| Formula | Space group | System | Theory | Theoretical min. direct gap [eV] | expt. |
|---|---|---|---|---|---|
| SnPtSe4 | C2/m | 2D form, 2 monolayers | DFT-LDA | 0.725 | - |
| wurtzite InAs | P63mc | (11-20) surface, 4.4 Å film | DFT-LDA | 1.812 | InAs (wurtzite, P63mc): band gap = 0.44 eV (nanostructure, 300 K, polarized photocurrent spectroscopy) |
| rock salt NaBr (001) | Fm-3m | 6.0 Å thick layer | HSE06@PBE | 5.403 | bulk NaBr (rock-salt, Fm-3m): band gap = 7.5 eV (approximate) |
| rock salt RbH | Fm-3m | - | HSE06@PBE | 3.860 | band gap = 4.91 eV (powder, optical transmission) |
| Rh2O3 | R-3c | (0001) surface, 9.2 Å film | HSE06@PBE | 1.768 | bulk Rh2O3 (III, Pbca): band gap = 1.2 eV |
| SiO2 (110) | I-4 | 12.3 Å thick layer | DFT-LDA | 3.849 | bulk SiO2 (P42/mnm): optical gap = 8.75 eV (single crystal, 290 K, optical absorption threshold) |
| AlBNP (11-20) | P3m1 | 6.3 Å thick layer | r2SCAN meta-GGA | 2.248 | - |
| vacancy-ordered double perovskite K2PtBr6 | Fm-3m | (111) surface, 12.2 Å film | HSE06@PBE | 2.394 | - |
| LiPS3 | C2/m | (110) surface, 11.3 Å film | vdW-DF2 | 2.129 | - |
| KLi2PS4 | I-42m | (100) surface, 6.5 Å film | GLLB-SC | 4.911 | - |
| SnGeO4 | P-421m | - | DFT-LDA | 0.400 | - |
| PbGeS3 | P21/c | - | rev-vdW-DF2 | 1.774 | band gap = 2.4 eV (monoclinic) |
| SnGeSe2 | P21/m | - | PBE0@PBE | 1.893 | - |
| Zn2SSe (11-20) | P3m1 | 9.9 Å thick layer | r2SCAN meta-GGA | 2.710 | - |
| half-Heusler ScNiSb (110) | - | 4.3 Å thick layer | r2SCAN meta-GGA | 0.553 | - |
| TiO2-II (100) | Pbcn | 4.5 Å thick layer | DFT (PBE) | 3.130 | bulk TiO2 (anatase, I41/amd): smallest direct gap = 3.98 eV (experiment quoted from earlier work) |